SrTa2O6 (P4/mmm) by HSE06 -> volume 13.6 Å³ per atom [measured: SrTa2O6 (Pnma): volume = 13.12 Å³/atom (diffraction)]